At the r2SCAN+rVV10 level, zirconium(I) iodide (space group #129) shows a density of 5.84 g/cm3, a ΔE vs. competing phases of 296 meV/atom, an atomisation energy per atom of 4.21 eV atom⁻¹ and a DOS at the Fermi level of 0.43 per eV per atom.
At the DFT (PBEsol) level, MgAl₂Ge₂ (space group #164) shows a magnetization M of 0.00 μB/atom.
At the r2SCAN meta-GGA level, LiFe₂P₂ (space group #139) shows a density of 4.76 g/cm3, a ΔE vs. competing phases of 66 meV/atom, an atomisation energy per atom of 4.01 eV atom⁻¹ and a DOS at the Fermi level of 0.33 per eV per atom.
At the G0W0 from r2SCAN level, K₃NaAu₂P₂ (space group #6) (start: r²SCAN) shows a smallest vertical quasi-particle gap at the G₀W₀ level with an r²SCAN reference of 1.71 eV and an energy difference between the lowest direct and fundamental quasiparticle gaps (G₀W₀, r²SCAN starting point) of 0.12 eV.
According to r2SCAN meta-GGA, magnesium thioindate (space group #164) has a calculated Kane energy at the minimum direct band gap of 1.08 eV and a calculated absorption onset relative to the band gap of 0.59 eV.
At the r2SCAN+rVV10 level, wurtzite manganous sulfide shows a m_e* of 1.98 m_0.
According to DFT-LDA, Ca₂ScNbO₆ (space group #146) has a calculated minimum direct band gap of 3.76 eV.
According to r2SCAN meta-GGA, magnesium tetrahydridoborate (space group #119) has a calculated band gap of 7.37 eV.
At the DFT (PBEsol) level, LaSn₂ (space group #65) shows a coherence length ξ of the defect-free superconductor of 731 nm, a λ_ep⟨(ħω)²⟩ of 61 meV², an intrinsic London penetration depth of 55 nm and an electron-phonon-coupling-weighted log-average phonon energy of 8.5 meV.
At the DFT (PBEsol) level, Pd₃HgPbS₂ (space group #166) shows a resistivity of a square wire of width 8 nm at 300 K of 76.7 micro-ohm cm.
According to HSE06 hybrid DFT, Zn₂Se₄O₉ (space group #5) has a calculated minimum direct band gap of 2.70 eV.
At the DFT (PBEsol) level, Ba₃Ca₂Au₂Te₂ (space group #166) shows a density of 5.71 g/cm3 and a DOS at the Fermi level of 0.30 per eV per atom.
According to r2SCAN meta-GGA, zircon-type scandium orthovanadate (remark: without LO-TO splitting) has a top zone-centre optical mode of 939 1/cm. In experiments on ScVO4 (I41/amd), the highest zone-centre phonon is 914.2 cm⁻¹ (powder, Raman).
At the r2SCAN meta-GGA level, VMnFeNi (space group #216) shows a density of 7.42 g/cm3, an atomisation energy per atom of 4.36 eV atom⁻¹ and a DOS at the Fermi level of 1.107 per eV per atom.
According to r2SCAN meta-GGA, ThAl₂Ge₂ (space group #164) has an enthalpy of formation of -0.39 eV atom⁻¹.
According to r2SCAN+D4, NbNBr₂ (space group #11) has a magnetization M of 0.00 μB/atom.
According to r2SCAN+rVV10, from the optical spectrum, TaNbS (space group #129) has a plasma frequency of the conduction electrons of 3.31 eV.
According to r2SCAN meta-GGA, TiO(SeO₄) (space group #62) has a mean atomic volume of 14.9 Å³/atom.
According to r2SCAN meta-GGA, LaZn₂As₂ (space group #164) has a magnetization M of 0.00 μB/atom.
According to HSE06 hybrid DFT, CsSnBr2Cl (space group P4/mmm) has a calculated band gap of 0.72 eV. In the lab, CsSnBr2Cl (alloy, Pm-3m) shows a band gap of 2.1 eV (diffuse reflectance).
According to DFT (PBEsol), ScIrBi (space group #216) has a density of 11.29 g/cm3 and a DOS at the Fermi level of 0.85 per eV per atom.
According to r2SCAN meta-GGA, Nb₃Os (space group #123) has an enthalpy of formation of -0.28 eV atom⁻¹.
According to r2SCAN meta-GGA, NaRhO2 (space group P63/mmc) has an enthalpy of formation of -1.33 eV atom⁻¹.
At the PBE, from the Fermi surface level, Y₂Ag₂Cd (space group #139) shows a mean intraband plasma frequency of 2.94 eV.